In experiments on TiO2 (P21/c), the volume is 8.68 Å³/atom (diffraction). Within r²SCAN, baddeleyite-type TiO2 (P2_1/c) is found to have a volume of 9.7 Å³ per atom.
In experiments on Mn3Pt (Pm-3m), the volume is 14.08 Å³/atom (diffraction). Within r²SCAN, Mn3Pt intermetallic (P6_3/mmc) is found to have a volume of 11.6 Å³ per atom.
NbW3S3Se4Te (Cm) was studied in r2SCAN+D3(BJ), where its volume equals 20.5 Å³ per atom.
FeAg3 intermetallic (Pm-3m) was studied in GGA-PBE (remark: not the ground state), where its volume equals 16.8 Å³ per atom.